At the PBE level, PdNiGe2 (Pmc21) (remark: doubtful: it includes the strain energy of another functional's geometry) shows a formation energy of -0.34 eV per atom.

Experimentally, SrPtAs (P63/mmc) has a band gap of 0 eV (a metal, no gap). At the PBE level, SrPtAs (P63/mmc, hexagonal) shows a theoretical band gap of 0.00 eV.

According to HSE06, a 2D form of CrPCl (two monolayers stacked with a 180° twist, phosphorus above phosphorus) has a magnetic moment of 0.67 μB per atom.

At the HSE06 level, a 2D form of Bi2Te3 (two monolayers stacked with a 180° twist, tellurium above tellurium) shows a theoretical band gap of 1.22 eV.

At the rev-vdW-DF2 level, Nb2S3Te (P3m1, trigonal) shows a volume of 21.0 Å³ per atom.

At the PBE+D3(BJ) level, NbMoSe2S2 (Cm, monoclinic) (superlattice, 1/1 stacking) (remark: doubtful) shows a density of states within about 0.4 eV of the Fermi level of 0.457 states/eV per atom.

According to HSE06, a sheet of MoSeTe (two layers, turned 180°, Te over a hollow) (remark: doubtful) has an ionization energy of 5.91 eV.

According to LDA, CuAgIn2S4 (P-4m2) (2 + 2 superlattice) has a volume of 21.8 Å³ per atom.

According to PBEsol, Co3Si2 (P-6m2, hexagonal) has a formation energy of -0.42 eV per atom.

At the PET-OMAD-S (machine-learned potential) level, Nb6GaSb (Pm-3, cubic) (superlattice, 1/1 stacking) shows a formation energy of -0.26 eV per atom.

According to PBEsol, Mn3Fe3SnGe (P3m1, trigonal) (superlattice, 2/2 stacking) (remark: doubtful) has a formation energy of 0.00 eV per atom.

At the PET-OMat-S (machine-learned potential) level, Fe2PdNi (P4/mmm, tetragonal) shows a volume of 12.5 Å³ per atom.